L12 Cu3Pd(111) slab [Pm-3m], 4.3 Å film / DFT-PBE / mean distance to the nearest neighbour: 2.588 Å / distance between the film's outermost nuclei: 2.111 Å / shortest distance between two atoms: 2.579 Å
tin dioxide, (001) surface slab, about 8 Å thick / DFT-PBEsol / lattice constant a: 4.735 Å / lattice constant b: 5.742 Å / mean distance to the nearest neighbour: 2.016 Å / height between the outermost atoms: 7.088 Å
cubic SnNiCuAg(110) slab [F-43m], 8.9 Å film / DFT (LDA) / density of states within about 0.2 eV of the Fermi level: 0.456 states/eV per atom
GST124, Pb_Sb defect (site 2 of 2) in a sheet, 12.5% Pb / DFT-PBEsol (remark: doubtful) / work function: 4.78 eV
alpha-tin selenide [Pnma], freestanding sheet, 4 layers / LAK / electron affinity: 3.30 eV [experiment: SnSe (orthorhombic (GeS-type, Pnma)): electron affinity = 4.03 eV ((100) face, photoemission plus optical absorption)]
tetragonal NiLa2S4(100) slab [I4/mmm], 7.0 Å film / DFT-PBE / density of states within about 0.2 eV of the Fermi level: 0.516 states/eV per atom / spin polarisation near the Fermi level: -56.41 % / largest spin moment on one atom: 0.644 μB
β-gallium oxide(100) slab [C2/m], 12.1 Å film / DFT-PBE / ionization potential: 7.03 eV
thenardite (sodium sulfate), (001) face, 15.4 Å film / HSE06@PBE / electron affinity: 1.72 eV
monoclinic ordered Sc0.8Al0.2N(100) slab [C2/m], 4.5 Å film / PET-OMat-S (machine-learned potential) / surface energy: 3.12 J/m2
CuAl2-type Ta2Ni [I4/mcm], Co substituting for Ni, 25% Co / DFT-PBEsol / density of states within about 0.4 eV of the Fermi level: 0.901 states/eV per atom
defect chalcopyrite cadmium aluminum selenide, neutral V_Al defect (site 1 of 2), 35-atom cell, from the pure elements / DFT (r2SCAN) / formation energy: 4.66 eV
tetragonal Si2CGe [P-4m2] / DFT-PBEsol / lattice constant a: 3.485 Å / lattice constant c: 9.946 Å
orthorhombic ordered Zr0.5Ti0.5Si(100) slab [Pmn21], 5.6 Å film / DFT (r2SCAN) / work function: 3.89 eV
4H-silver / PW91 / density of states within about 0.2 eV of the Fermi level: 0.264 states/eV per atom / mean Fermi velocity: 13.97 10⁵ m/s
BiSeI [Pnma], (010) surface, 6.3 Å film / DFT-PBEsol / ionization potential: 5.48 eV [experiment: BiSeI (Pnma): ionisation energy = 6.3 eV (approximate, BiOI contamination on sample surface)]
orthorhombic Al3Ga2P2As3(100) slab [Imm2], 4.0 Å film / DFT-PBE / surface energy: 0.57 J/m2